First-principles data

GaAgY2(111) in Fm-3m; r2SCAN; work function 3.10 eV
Cu8Si in I4/mmm, interstitial Zn; r2SCAN (remark: with one Cu atom pushed out of its site, with the framework broken); interstitial zinc binding energy -2.18 eV
Sc2ZnO in R-3m, (10-11) surface; r2SCAN; work function 3.45 eV
RhCr7N16 in P-6m2; r2SCAN; largest atomic magnetic moment 1.43 Bohr magnetons; magnetic polarization J 0.11 T; magnitude of the spin polarization at the Fermi level 32 %
Y3Se2(001) in Pnma; r2SCAN; surface formation energy 0.71 J/m^2
CdZn7In8P8S8 in P1; HSE06; theoretical E_gap 1.67 eV
Pd13Ge2 in P-1; r2SCAN; cell volume per atom 14.9 Å3/atom
rock-salt barium polonide; HSE06; valence band complexity factor N_v*K* from HSE06 1.9; smallest eigenvalue of the HSE06 hole effective mass tensor 0.38 m_0; largest principal hole effective mass (HSE06) 0.38 m_0; HSE06 minimum direct VB1–VB2 splitting near the VBM 0.00 eV; assured HSE06 complexity factor for holes 1.9; assured HSE06 hole DOS effective mass 0.58 m_0
Ni2PbF6 in P-31m; r2SCAN+U; E_f -2.39 eV/atom
lithium antimonate(0001) in R-3; r2SCAN; VBM depth below vacuum 7.25 eV
Zn2HgSe3 in Cc; HSE06; theoretical E_g^dir 1.43 eV; bandgap calculated with spin–orbit coupling (SOC) 1.30 eV
TiNb7Si8O32 in I-42m; r2SCAN; cell volume per atom 10.6 Å3/atom
delafossite silver indium oxide in R-3m; DD-r2SCANH with spin-orbit coupling; theoretical E_gap 2.20 eV [lab value: band gap 2.05 eV (3-layer polytype, powder, diffuse reflectance)]
AgAuTe in C2/m; r2SCAN+rVV10; bulk modulus 40 GPa
Ca8La8Mn7Fe8ZrO48 in P1; HSE06; theoretical E_gap 2.60 eV
BiSn2Ga(10-11) in R3m; r2SCAN+rVV10; surface formation energy 0.75 J/m^2